Calculated properties

Within r2SCAN, TiRhPd2 (P4/mmm) is found to have a volume of 14.5 Å³ per atom.
Within r2SCAN, Mg3UN4 (I4/mmm) is found to have a volume of 11.4 Å³ per atom.
Within r2SCAN+rVV10, AcI$_3$ (P6$_3$/m, #176) is found to have a volume of 41.8 Å³ per atom.
Within r2SCAN, Cm$_2$OS$_2$ (P2$_1$/c, #14) is found to have a volume of 20.8 Å³ per atom.
As$_3$Sb$_4$Se (Pm, #6) was studied in r2SCAN+rVV10, where its volume equals 25.7 Å³ per atom.
Within r2SCAN+rVV10, Bi$_2$La$_5$Pd (Pnma, #62) is found to have a volume of 32.3 Å³ per atom.
K2RuBr2Cl4 (Fmmm) was studied in r2SCAN+rVV10, where its volume equals 26.6 Å³ per atom.
BaGeLi$_2$S$_4$ (I-42m, #121) was studied in r2SCAN, where its volume equals 22.6 Å³ per atom.
Within r2SCAN, Cu$_4$Ge$_4$Tb$_3$ (Immm, #71) is found to have a volume of 17.5 Å³ per atom. As measured, it has a volume of 17.64 Å³/atom (diffraction).
CuILa (P-3m1, #164) was studied in r2SCAN+rVV10, where its volume equals 30.5 Å³ per atom.
Within r2SCAN, B$_2$Na$_2$O$_7$Y$_2$ (P2$_1$/c, #14) is found to have a volume of 11.4 Å³ per atom. As measured, B2Na2O7Y2 (P21/c) has a volume of 11.49 Å³/atom (diffraction).
FeIrRh (I4mm, #107) was studied in r2SCAN, where its volume equals 13.4 Å³ per atom.
Cs$_2$F$_{12}$KMo$_3$ (R-3m, #166) was studied in r2SCAN+U, where its volume equals 18.8 Å³ per atom.
BaRuIn2Ga (P4/mmm) was studied in r2SCAN, where its volume equals 26.1 Å³ per atom.
Within r2SCAN, CrHfNb (Imma, #74) is found to have a volume of 17.9 Å³ per atom.
Ca$_3$Zn$_4$ (Immm, #71) was studied in r2SCAN, where its volume equals 24.3 Å³ per atom.
Within r2SCAN+rVV10, Hf$_3$Te$_4$ (C2/m, #12) is found to have a volume of 26.2 Å³ per atom.
Within r2SCAN, LiNbO$_6$Y$_2$ (P2$_1$/c, #14) is found to have a volume of 11.8 Å³ per atom.
Within r2SCAN, La2Pd3PtSi4 (P-4m2) is found to have a volume of 18.3 Å³ per atom.
BaCa$_2$Cl$_8$Pu (P2/m, #10) was studied in r2SCAN+rVV10, where its volume equals 30.2 Å³ per atom.
AgZrO(AsO4) (C2/c) was studied in r2SCAN, where its volume equals 14.0 Å³ per atom.
FeRhV$_2$ (P4/mmm, #123) was studied in r2SCAN, where its volume equals 13.2 Å³ per atom.
Within r2SCAN+rVV10, Ag$_2$BaSe$_2$ (I4/mmm, #139) is found to have a volume of 24.5 Å³ per atom.
As$_2$SnTe$_4$ (Cmcm, #63) was studied in r2SCAN+rVV10, where its volume equals 29.2 Å³ per atom.